DFT results

r²SCAN predicts that a (11-20)-oriented Y<sub>2</sub>ScAlO<sub>6</sub> surface (P-6m2, No. 187) (3.5 Å thick film) (remark: doubtful: it includes the strain energy of another functional's geometry) has a surface energy σ of 1.11 J m-2.

GGA-PBEsol gives CuTiGe (Cmcm, No. 63) a density of states within about 0.2 eV of the Fermi energy of 0.675 states/eV per atom.

r²SCAN predicts that ordered PtGe<sub>0.5</sub>Si<sub>0.5</sub> (Pmc2<sub>1</sub>, No. 26) has a density of states within about 0.2 eV of the Fermi energy of 0.209 states/eV per atom.

r²SCAN predicts that a neutral Ga vacancy (site 1 of 3) in InGa3AlP5 (R3m) (40-atom cell) has an average displacement of first-nearest-neighbor atoms away from the defect site of -0.034 Å and a maximum host-atom displacement of 0.079 Å.

GGA-PBE gives In3Al2AsP4 (Cm) a conduction-band effective mass of 0.09 m0.

PET-OMAD-S (machine-learned potential) gives ullmannite-type PdSbS a formation energy per atom of -0.46 eV atom⁻¹.

optB86b-vdW predicts that Cl<sub>S</sub> (site 3 of 3) in ordered MoS<sub>1.5</sub>Se<sub>0.5</sub> (P3m1, No. 156) (site fraction 1/12) (remark: doubtful: it includes the strain energy of another functional's geometry) has a ΔE<sub>sub</sub> of 1.13 eV.

HSEsol gives marcasite-type FeP<sub>2</sub> a calculated band gap of 1.62 eV. As measured, it has a band gap of 0.37 eV.

GGA-PBEsol gives a (100)-oriented Fe<sub>2</sub>InSb surface (P2<sub>1</sub>, No. 4) (10.0 Å thick film) (remark: doubtful) a surface energy σ of 0.58 J m-2.

SCAN gives selenium at the bromine position in RbSn2AsBr2 (P-6m2) (1 in 8) (remark: doubtful: it includes the strain energy of another functional's geometry) a ΔE<sub>sub</sub> of 0.98 eV.

r²SCAN gives a film with its surfaces parallel to the (110) planes of Cd<sub>2</sub>As<sub>2</sub>O<sub>7</sub> (around 11 angstroms thick, outermost oxygen swapped out for selenium) a VBM depth below vacuum of 6.66 eV.

r²SCAN predicts that In<sub>4</sub>AlSb<sub>2</sub>As<sub>3</sub> (C2, No. 5) (remark: doubtful: it includes the strain energy of another functional's geometry) has a formation energy per atom of -0.35 eV atom⁻¹.

GGA-PBEsol predicts that Zr<sub>Hf</sub><sup>0</sup> (next to 5 S and 1 Se) in a sheet of Hf<sub>2</sub>ZrS<sub>3</sub>Se<sub>3</sub> (27-atom supercell) has a VBM depth below vacuum of 5.75 eV.

r²SCAN predicts that a (110)-oriented HfTi<sub>2</sub>N<sub>3</sub> surface (I4/mmm, No. 139) (4.3 Å thick film) has a workfunction of 2.41 eV.

GGA-PBEsol gives the (101) surface of Bi2O2Se (I4/mmm) (7.4 Å film) a VBM depth below vacuum of 4.77 eV. Experiment gives Bi2O2Se (I4/mmm) an ionisation energy of 5.1 eV (n-type, valence band level).

GGA-PBE predicts that the (100) surface of rutile VO2 (P42/mnm) (4.6 Å film) has an average nearest-neighbour interatomic distance of 1.800 Å, a film thickness measured between the outermost atomic centers of 4.185 Å and a separation of the closest pair of atoms of 1.796 Å.

GGA-PBEsol predicts that B<sub>2</sub>NAs (C2/m, No. 12) (+3% biaxial strain in the (010) plane, indexed on the ordered cell) has a density of states within about 0.4 eV of the Fermi energy of 0.124 states/eV per atom.

GGA-PBE gives O substituting for P (next to 6 Ti) in TiWCP (P-6m2) (1 in 8) a density of states within about 0.4 eV of the Fermi energy of 0.407 states/eV per atom.

PET-MAD-S 1.6+D3(BJ) (machine-learned potential) predicts that Rb3NaH4 (Pm-3m) has a volume of 23.4 Å³ per atom.

PBE+D3 predicts that the (001) surface of Na3PS4 (I-43m) (13.8 Å film) has a conduction band minimum below the vacuum level of 3.43 eV.

GGA-PBEsol gives the (001) surface of BeO (P42/mnm) (8.1 Å film) a VBM depth below vacuum of 7.04 eV.

PET-OMat-S (machine-learned potential) gives spinel Na<sub>2</sub>MoO<sub>4</sub> a volume of 13.9 Å³ per atom. In experiments on Na2MoO4 (Fd-3m), the volume is 13.50 Å³/atom (298 K, diffraction).

LDA predicts that wurtzite AlN has a calculated largest energy gap near the Fermi level of 4.241 eV and a calculated HOMO-LUMO gap of 4.241 eV. When it is measured, the band gap is 6.2 eV (adamantine, 300 K).

HSE06 gives the (0001) surface of GdCl3 (P63/m) (8.1 Å film) a total magnetic moment per atom of 1.75 μB per atom.

r²SCAN gives Ga<sub>2</sub>GeSiO<sub>7</sub> (Cm, No. 8) (remark: doubtful) a harmonic mean of the directional hole effective masses of 2.104 m0.

r²SCAN predicts that a sheet of W2Mo2S7Se (Pm) (2 layers) has a calculated direct gap E<sub>g</sub>,dir of 1.556 eV.

LDA gives a two-dimensional crystal of delta-GaSe (2L) a VBM depth below vacuum of 5.68 eV. As measured, GaSe (phase not stated) has an ionisation energy of 5.4 eV.

optB86b-vdW gives a (001)-oriented rock-salt LuBi surface (12.3 Å thick film) a workfunction of 4.21 eV.

r²SCAN gives a (010) film of InAlN2 (about 12 Å thick (on the ordered crystal's own axes), with Ga for the outermost In) a conduction band minimum below the vacuum level of 4.02 eV.

GGA-PBE predicts that Ru (Fm-3m, No. 225) has a density of states within about 0.4 eV of the Fermi energy of 1.128 states/eV per atom, a VRH shear modulus G of 179.0 GPa, a Young's modulus (Voigt–Reuss–Hill average) of 450.6 GPa, an elastic stiffness constant C<sub>11</sub> of 471.4 GPa, an elastic stiffness constant C<sub>12</sub> of 231.0 GPa and an elastic stiffness constant C<sub>44</sub> of 233.7 GPa. As measured, Ru (P63/mmc) has a shear modulus of 172 GPa and a Young's modulus of 422 GPa (annealed).

GGA-PBEsol predicts that Cu<sub>3</sub>In<sub>2</sub>AlO<sub>6</sub> (C2/m, No. 12) has a cell length a of 11.58 Å, a unit-cell edge length b of 3.137 Å, a unit-cell edge length c of 9.399 Å, a density of 6.048 g/cm^3, an average nearest-neighbour interatomic distance of 1.894 Å and an interaxial angle β in the conventional cell of 119.1 degrees.

GGA-PBEsol predicts that a (100)-oriented TlInBi<sub>2</sub> surface (Pmma, No. 51) (7.2 Å thick film) has a surface energy σ of 0.39 J m-2.